Simulation summary

Task: estimate the DFT-HSE06 result for scandium niobate (P4̄m2, #115) (at 8 GPa).
Answer: theoretical minimum direct band gap 3.466 eV
As measured, ScNbO4 (monoclinic wolframite-type, P2/c) at ambient pressure has a band gap of 4.8 eV (powder, UV-vis diffuse reflectance).

Task: estimate the DFT-PBE result for a sheet of Sn₃GeS₄.
Answer: theoretical minimum direct band gap 1.396 eV

Task: estimate the LAK result for B1 lead selenide (+0.5% biaxial strain in the (111) plane).
Answer: theoretical minimum direct band gap 1.175 eV
As measured, unstrained PbSe (rocksalt, Fm-3m) has a smallest direct gap of 0.29 eV (300 K).

Task: estimate the DFT (LDA) result for indium oxide (Pbcn, #60) (+1.5% biaxial strain in the (001) plane).
Answer: theoretical minimum direct band gap 0.800 eV
Measurements on unstrained In2O3 (Ia-3) find an optical gap of 3.7 eV (roughly, the onset of strong absorption, above a weak onset, at an unstated temperature).